Computed values

| Compound | Space group | System | Theory | Remark | Result | expt. |
|---|---|---|---|---|---|---|
| Ga2AlSb3 | P3m1 | - | PET-MAD-S 1.6 (machine-learned potential) | - | volume 29.1 Å3/atom | - |
| CsCu3S2 | P-3m1, trigonal | -1.5% [1-100] uniaxial strain | DFT-PBE | - | m_h* (harmonic average over directions) 0.728 m0; ΔE vs. the undeformed cell 0.416 meV atom⁻¹; uniaxial stress (tension positive) -0.267 GPa | - |
| c-ZrO2 | - | - | GW (G0W0 from PBE) | - | computed minimum direct energy gap 5.045 eV | ZrO2 (monoclinic, P21/c): smallest direct gap = 5.3 eV (electron energy loss spectroscopy) |
| Sr3MnVO7 | Amm2 | - | PBE+U | - | volume 13.0 Å3/atom | - |
| LaCuZn | Imm2, orthorhombic | cell parameters taken from CeCuZn | DFT-PBE | - | computed energy gap 0.00 eV | - |
| Ag3BO3 | R-3c, rhombohedral | (0001) in-plane biaxial strain of -0.75% | DFT-PBE | doubtful | m_h* (harmonic average over directions) 2.383 m0 | - |
| Zn3STe2 | I-4m2, tetragonal | - | Stillinger-Weber (force field) | - | VRH shear modulus G 29.19 GPa; VRH Young's modulus 77.69 GPa; elastic stiffness coefficient c11 133.9 GPa; elastic stiffness coefficient c12 51.29 GPa; elastic stiffness coefficient c13 58.44 GPa; elastic stiffness coefficient c33 92.86 GPa | - |
| Li8Te3O | Pm-3m, cubic | - | RPBE | without LO-TO splitting | ω_max(Γ) 465 cm⁻¹ | - |
| MgZn5O6 | R3, rhombohedral | (0001) in-plane biaxial strain of +1% | rigid-ion Morse (force field) | - | ΔE vs. the undeformed cell 1.195 meV atom⁻¹; direction-averaged in-plane stress σ_ip (positive for tension) 1.592 GPa | - |
| TiSi3C4 | P3m1 | - | DFT-HSE06 | - | computed minimum direct energy gap 2.303 eV | - |
| defect chalcopyrite ZnGa2Se4 | - | - | DFT-r2SCAN | - | m_h* (harmonic average over directions) 0.347 m0 | - |
| Ga2AlN3 | P3m1, trigonal | P3m1 chemical order, 33% hetero-pairs | DFT-PBE | - | crystallographic density D_x 5.066 g/cm^3; mean nearest-neighbor separation 1.934 Å; a-axis lattice constant 3.187 Å; unit-cell edge length c 15.53 Å | - |
| Cu2ZnSnS3Se | C2, monoclinic | - | DFT-r2SCAN | - | average electron effective mass 0.09 m0 | - |
| Al4PAs3 | R3m | - | DFT-PBEsol | - | average electron effective mass 0.32 m0 | - |
| CrAs | P63/mmc, hexagonal | - | DFT-r2SCAN | - | formation energy -0.40 eV/atom | - |
| TaNb2 | Fmmm | -1.6% biaxial strain in the (001) plane | DFT (LDA) | - | electronic density of states near the Fermi level (within about 0.2 eV) 1.467 states/eV per atom; average electron speed at the Fermi level 4.634 10⁵ m/s | - |